formula	space group	system	method	remark	result	lab value
GaZn2SbSO5	P1	-	DFT (PBEsol)	-	cell volume per atom 12.2 Å3/atom	-
Ca2Pd4SiGeAs2	Amm2	-	hybrid DFT (HSE06)	-	calculated energy gap 0.00 eV	-
CaBePH	P3m1	-	DFT (PBEsol)	-	lowest zone-centre optic mode frequency (negative when imaginary) 229.3 cm^-1; ⟨ε∞⟩ 9.163; orientationally averaged refractive index in the long-wavelength limit 3.027	-
Hg3Mg4Se7	R3	-	DFT (PBEsol)	-	hole effective mass (harmonic mean over directions) 0.276 m_0; polycrystalline shear modulus in the Voigt-Reuss-Hill approximation 14.42 GPa; aggregate Young's modulus Y (VRH) 39.36 GPa; elastic stiffness constant C11 72.42 GPa; elastic stiffness constant C12 38.78 GPa; elastic stiffness constant C13 34.53 GPa	-
Mg4S2SeTe	Pm	-	DFT (r2SCAN)	-	hole effective mass (harmonic mean over directions) 0.587 m_0; highest Γ-point phonon frequency of the simulation cell 354.1 cm^-1	-
ScRuCo2C	P4/mmm	+2% biaxial strain in the (001) plane	hybrid DFT (HSE06)	doubtful	cell volume per atom 12.5 Å3/atom	-
MgGeS2	R-3m	-	DFT (PBEsol)	-	density 3.599 g cm⁻³; average nearest-neighbor distance 2.630 Å; cell length a 3.750 Å; lattice parameter c 18.30 Å; mean distance between the sulfur site and the 6 closest atoms 2.649 Å	-
HfTaZnGa	I-4m2	-	hybrid DFT (HSE06)	without LO-TO splitting	top zone-centre optical mode 212 cm^-1	-
Y4AuZn	P4/mmm	-	SevenNet-0 (machine-learned potential)	-	lowest zone-centre optic mode frequency (negative when imaginary) 35.82 cm^-1	-
TiPd5Sb	P4/mmm	-	DFT (r2SCAN)	-	ρ(300 K) 43.4 μΩ cm	-
Zr2PdPt3Al2	P3m1	on the lattice of Zr2PdNi3Al2	DFT (r2SCAN)	-	ρ(300 K) 18.1 μΩ cm	-
Sr4ZnIn	P4/mmm	+1.2% uniaxial strain along [001]	hybrid DFT (HSE06)	-	calculated energy gap 0.00 eV	-
GaAl2NP2	P3m1	+1% biaxial strain in the (0001) plane, other dimensions held	PET-OMAD-S (machine-learned potential)	-	strain energy 2.346 meV atom⁻¹; mean biaxial stress (tension positive) 2.185 GPa	-
hexagonal tantalum diboride	-	-	DFT (r2SCAN)	doubtful: two programs disagree under PBEsol	ρ(300 K) 12.2 μΩ cm	resistivity 14 μΩ cm
ScNiCoIn	F-43m	-	hybrid DFT (HSE06)	-	cell volume per atom 15.6 Å3/atom	-
RhIr2Al3	P4/mmm	-	PET-OMat-S (machine-learned potential)	-	polycrystalline shear modulus in the Voigt-Reuss-Hill approximation 101.7 GPa; aggregate Young's modulus Y (VRH) 263.5 GPa; elastic stiffness constant C11 323.8 GPa; elastic stiffness constant C12 160.0 GPa; elastic stiffness constant C13 162.3 GPa; elastic stiffness constant C33 313.6 GPa	-
TiPtS3Te	P3m1	-	HSE06+D3(BJ)	-	incompressibility 50 GPa	-
Zn	C2/m	-	DFT (PBEsol)	-	ρ(300 K) 5.7 μΩ cm	Zn (phase not stated): resistivity 5.9 μΩ cm (polycrystal, 288 K, wire, given as conductivity)
Mg2V2O7 (magnesium pyrovanadate)	C2/m	-	MACE-MPA-0 (machine-learned potential)	-	cell volume per atom 12.7 Å3/atom	Mg2V2O7 (P-1): volume 12.13 Å³/atom (diffraction)
MgNi3Sc4	Im-3m	-	DFT (PBEsol)	-	polycrystalline longitudinal sound velocity 5.833 km/s; transverse acoustic velocity vT in polycrystalline form 3.239 km/s; Debye characteristic temperature from elastic data 421.4 K	-
high-temperature tetragonal niobium oxyphosphate	-	-0.8% biaxial strain in the (100) plane	DFT (r2SCAN)	-	lowest zone-centre optic mode frequency (negative when imaginary) -55.74 cm^-1	-
ThCr2Si2-type LaCo2P2	-	at 6 GPa	DFT (PBEsol)	without LO-TO splitting	top zone-centre optical mode 401 cm^-1	LaCo2P2 (I4/mmm) at ambient pressure: highest zone-centre phonon 347.6 cm⁻¹ (single crystal, Raman)
Ga2AlBAs4	R3m	-	r²SCAN+SOC	doubtful: the gap is so narrow that the bands may be inverted	hole effective mass (harmonic mean over directions) 0.127 m_0	-
AgNaSn2F6	R3	-	hybrid DFT (HSE06)	-	lowest zone-centre optic mode frequency (negative when imaginary) 58.43 cm^-1	-